Simulation summary

[LDA] rhombohedral Ga2In5As7 in R3m, with the lattice vectors of In5Ga2P7 (remark: doubtful: the gap is so narrow that the bands may be crossed or inverted): calculated smallest direct gap = 0.068 eV
[PBEsol] BaBeAsH in P3m1: highest zone-centre vibration of the computed cell = 1477 cm⁻¹
[LDA] orthorhombic Al2NP in Pmn21, at 12 GPa: volume = 13.1 Å³ per atom
[r2SCAN-L] LiScAgAl in I-4m2: calculated band gap = 0.00 eV
[PET-OMat-S (machine-learned potential)] tetragonal GaInCu2Se4 in I-42m: mean lattice thermal conductivity at 300 K = 5.380 W/(m K), lattice thermal conductivity across the c axis at 300 K = 5.614 W/(m K), lattice thermal conductivity along the c axis at 300 K = 4.913 W/(m K), mean lattice thermal conductivity at 300 K with a single isotope of each element = 5.423 W/(m K)
[PBEsol] tetragonal AuAgIr2Y4C2 in I4/mmm: energy of formation = -0.64 eV per atom
[WC] orthorhombic InZnMg2 in Cmmm, with the lattice vectors of Mg2AuIn (remark: doubtful): mean Fermi velocity = 9.854 10⁵ m/s
[PBEsol] La3Cu in P4/mmm: density of states within about 0.2 eV of the Fermi level = 1.280 states/eV per atom, mean Fermi velocity = 3.285 10⁵ m/s, Drude plasma energy (mean over directions) = 4.585 eV, Drude plasma energy (in the basal plane) = 4.831 eV, Drude plasma energy (along c) = 4.049 eV, resistivity times mean free path, ρλ (mean over directions) = 11.05 10⁻¹⁶ Ω m²
[PBEsol] L21 AlRu2Nb, uniaxially strained by +0.5% along [111]: lowest optical phonon at the zone centre (negative if imaginary) = 199.3 cm⁻¹
[vdW-DF2] tetragonal MgCsRbBrCl3 in I4mm: mean electron mass = 0.37 electron masses
[r2SCAN] orthorhombic NiV5 in Cmmm, at 3 GPa: lattice constant a = 2.983 Å, lattice constant b = 12.11 Å, lattice constant c = 4.161 Å, density = 6.926 g/cm³, mean distance to the nearest neighbour = 2.494 Å, shortest distance from Ni to its first shell of neighbours = 2.494 Å
[r2SCAN] Lu2O3 in C2/m: volume = 12.9 Å³ per atom [experiment: Lu2O3 (I213): volume = 14.02 Å³/atom (diffraction)]
[PBEsol] orthorhombic AlCuLa2 in Pmm2: lattice constant a = 3.638 Å, lattice constant b = 4.740 Å, lattice constant c = 5.481 Å, density = 6.471 g/cm³, mean distance to the nearest neighbour = 2.948 Å
[PBEsol] tetragonal AlGa2BN4 in P-42m: long-wavelength refractive index (mean over directions) = 2.345, birefringence (extraordinary less ordinary index) = 0.030
[LDA] hexagonal Zr3C2As in P63/mmc (remark: doubtful: it includes the strain energy of another functional's geometry): energy of formation = -1.04 eV per atom
[PBEsol] orthorhombic Lu2S2Te in Immm: transverse speed of sound in a polycrystal = 2.062 km/s, elastic Debye temperature = 227.2 K
[HSE06] AuCuAl2Se4 in I-4, +3.38% shear strain between [100] and [001]: mean distance to the nearest neighbour = 2.427 Å, shortest distance from Au to its first shell of neighbours = 2.570 Å, longest distance from Au to its first shell of neighbours = 2.663 Å
[HSE06] rhombohedral Ga4InP3Sb2 in R3m, +1.5% (0001) biaxial strain: volume = 25.3 Å³ per atom
[HSE06] orthorhombic Cd2Zn2SSe2Te in Amm2: calculated band gap = 1.36 eV
[r2SCAN] rutile-type OsO2, +1.8% [110]/[001] shear strain: resistivity at 300 K = 19.4 μΩ cm [experiment: unstrained OsO2 (P42/mnm): resistivity = 30.7 μΩ cm (295 K)]
[LDA] monoclinic VRbBr6 in C2/m: volume = 30.0 Å³ per atom
[HSE06] monoclinic Ga2PtS4 in C2/m (remark: doubtful: a missing or small moment may come from starting with too little spin, or none): density of states within about 0.4 eV of the Fermi level = 0.319 states/eV per atom
[PET-OMAD-S (machine-learned potential)] tetragonal AlInZnSe4 in I-4: elastic constant C44 = 30.46 GPa, highest zone-centre vibration of the computed cell = 357.9 cm⁻¹, Poisson's ratio (Hill average) = 0.258, longitudinal speed of sound in a polycrystal = 3.622 km/s, transverse speed of sound in a polycrystal = 2.068 km/s, elastic Debye temperature = 233.3 K
[r2SCAN+rVV10] trigonal InVSbF6 in P3, +1% (0001) biaxial strain: net moment = 0.33 μB per atom
[RPA@r2SCAN] orthorhombic AlZnCuTi in Pmmm: energy of formation = -0.23 eV per atom
[BEEF-vdW] MgBeGe2As4 in I-4: volume = 23.2 Å³ per atom
[PBEsol] orthorhombic Ag4CaBaSi4 in Cmmm (remark: without LO-TO splitting): top optical phonon = 407 cm⁻¹
[r2SCAN] ReB2-type RuB2: lattice constant a = 2.912 Å, lattice constant c = 7.246 Å, density = 7.660 g/cm³, mean distance to the nearest neighbour = 1.962 Å [experiment: RuB2 (Pmmn): density = 7.567 g/cm³ (X-ray)]
[OFR2] hexagonal W2Ta3N5 in P-6m2 (remark: doubtful: it includes the strain energy of another functional's geometry): energy of formation = -0.93 eV per atom
[N12] orthorhombic Hg2MgSe2Te in Imm2: volume = 30.3 Å³ per atom
[HSE06] Mg6CuZn in I4/mmm: calculated band gap = 0.00 eV
[SevenNet-l3i5 (machine-learned potential)] Zr2Cr3Ir in R-3m: bulk modulus = 183 GPa